Computed values

| crystal | space group | system | method | mean atomic volume [Å^3/atom] | measured |
|---|---|---|---|---|---|
| TaW3S4Se4 | Imm2 | -2.4% biaxial strain in the (010) plane | HSE06+D3(BJ) | 17.5 | - |
| Pb4Sn3S7 | Imm2 | -4.5% uniaxial strain along [100] | HSE12 | 25.2 | - |
| rhombohedral GeSi7 | #166 | - | WC | 20.7 | - |
| Ag6Si2O7 | P2/c | -1.5% uniaxial strain along [010] | r2SCAN | 13.4 | unstrained Ag6Si2O7 (P2/c): volume 13.57 Å³/atom (diffraction) |